Computed values

InSbGeTe4 in R3m, 2D sheet, 2 monolayers / DFT-LDA / calculated band gap: 0.00 eV
Nb5Ru6Pt in Immm / SevenNet-0 (machine-learned potential) / cell volume per atom: 15.9 Å³ per atom
L12 Pt3Ag, substitutional Li on the Pt site (LiPt), 1/24 substitution / rev-vdW-DF2 / density of electronic states g(E) within roughly 0.4 eV on either side of the Fermi level: 0.894 states/eV per atom
CoAl2Si2 in C2/m / PET-OMat-S (machine-learned potential) / bulk elastic modulus: 119 GPa
ordered Ga0.2Al0.8P0.4As0.6 in R3m, neutral As monovacancy (VAs) (site 3 of 3), 70-atom simulation cell / r²SCAN / mean outward displacement of first-shell atoms from the defect site: -0.214 Å / largest host-atom relaxation distance: 0.378 Å
ordered In0.5Al0.5P0.75As0.25 in P3m1 / DD-r²SCANH / calculated largest gap near E_F: 2.354 eV / calculated gap between the highest occupied and lowest unoccupied levels: 2.354 eV
CoPdSb2 in P-3m1 / GAM / density of electronic states g(E) within roughly 0.4 eV on either side of the Fermi level: 0.648 states/eV per atom
RbLaS2(11-20) in R-3m, 6.4-Å-thick slab / HSE / calculated band gap: 2.81 eV; vs expt.: RbLaS2 (R-3m): band gap 3.84 eV (doped, band edge in photoluminescence excitation)
La2OS2 in Cmc2_1 / GGA-PBEsol / cell volume per atom: 22.2 Å³ per atom
AgCuIn4 in Fmmm, substitutional Pd on the Cu site (PdCu), 1/4 substitution / DFT-LDA / density of electronic states g(E) within roughly 0.4 eV on either side of the Fermi level: 0.380 states/eV per atom
NbMo2Se6 in Cm, 2D sheet, 1L nanosheet / r²SCAN+D3(BJ)-ATM / density of electronic states g(E) within roughly 0.2 eV on either side of the Fermi level: 0.469 states/eV per atom
MgScInS4 in Imma, substitutional As on the S site (AsS) (next to 1 In, 2 Mg and 1 Sc), 1/16 substitution / r²SCAN / cell spin magnetic moment: 1 μ_B / maximum spin magnetic moment on a single atom: 0.435 μ_B
ScZrInGa(110) in P4mm, 6.5-Å-thick slab / r²SCAN (remark: doubtful) / density of electronic states g(E) within roughly 0.2 eV on either side of the Fermi level: 0.936 states/eV per atom
Sn3Ge4 in C2/m / PET-MAD-S 1.6 (machine-learned potential) / lowest optical phonon frequency at Γ (imaginary shown as negative): 42.29 cm⁻¹
Zr5AgSn3 in P6_3/mcm / r²SCAN / formation energy: -0.56 eV per atom
Cu3AsS4 in P-43m, substitutional Sn on the S site (SnS), 1/16 substitution / DFT-LDA / density of electronic states g(E) within roughly 0.4 eV on either side of the Fermi level: 0.324 states/eV per atom
Ni2CuAl2 in P3m1 / HSE / calculated band gap: 0.00 eV
Sc2ZnAl2(100) in P4/mbm, 13.1-Å-thick slab / HSE12s / electron work function: 3.52 eV
Fe3CoSn4 in Im-3m / WC (remark: not the ground state) / magnetic moment: 0.22 Bohr magnetons per atom
Rb2TeCl6 in I4/m, substitutional Sb on the Te site (SbTe), 1/4 substitution / DD-RSH-CAM (remark: doubtful) / calculated largest gap near E_F: 2.179 eV; vs expt.: undoped Rb2TeCl6 (Fm-3m): optical gap 2.38 eV (300 K, diffuse reflectance)
PtNiCu2 in I4/mmm, neutral Ni-on-Cu antisite defect (NiCu), 32-atom simulation cell / r²SCAN / degree of spin polarisation around E_F: -4.03 % / maximum spin magnetic moment on a single atom: 0.857 μ_B
LaAuAs(11-20) in P3m1, 8.8-Å-thick slab / MS-PBEl / density of electronic states g(E) within roughly 0.2 eV on either side of the Fermi level: 0.395 states/eV per atom
Th3P4-type La3Se4, substitutional Br on the Se site (BrSe), 1/16 substitution / optB88-vdW (remark: doubtful: it includes the strain energy of another functional's geometry) / substitutional energy: 0.52 eV
ordered YOBr0.5I0.5 in P4mm, neutral I-on-Br antisite defect (IBr), relative to the pure elements, supercell of 48 atoms / MS-B86bl (remark: doubtful: it includes the strain energy of another functional's geometry) / E_form: 0.74 eV
Ti2WCu4Al in P21/m, (100) surface, 11.6 Å film / r²SCAN / E_surf: 2.27 J m-2
Cd4Zn3S7 in Imm2, substitutional Sb on the S site (SbS) (site 4 of 7), 1/14 substitution / AM05 (remark: doubtful: it includes the strain energy of another functional's geometry) / substitutional energy: 2.82 eV
InVCGe in R3m, 2D sheet, 3 monolayers / rev-vdW-DF2 / density of electronic states g(E) within roughly 0.2 eV on either side of the Fermi level: 0.388 states/eV per atom
thortveitite (Sc2Si2O7) in C2/m, substitutional Pd on the Sc site (PdSc), 1/8 substitution / HSE12 / calculated gap between the highest occupied and lowest unoccupied levels: 2.965 eV / cell spin magnetic moment: 1 μ_B / maximum spin magnetic moment on a single atom: 0.687 μ_B
CaLaS2, (110)-oriented film, film thickness ~12 Å, {100}-oriented with respect to the parent cubic axes / HSE / density of electronic states g(E) within roughly 0.2 eV on either side of the Fermi level: 0.266 states/eV per atom
BaMnPF in P4/nmm, neutral P self-interstitial (P_i), 32-atom simulation cell / HSE / density of electronic states g(E) within roughly 0.4 eV on either side of the Fermi level: 0.210 states/eV per atom / degree of spin polarisation around E_F: 19.08 % / maximum spin magnetic moment on a single atom: 3.454 μ_B
KGaH2(001) in Cmcm, 13.5-Å-thick slab / DFT-LDA (remark: doubtful: it includes the strain energy of another functional's geometry) / E_surf: 0.70 J m-2
MgAl2Se2S2 in C2 / evGW0@r²SCAN / calculated band gap: 4.51 eV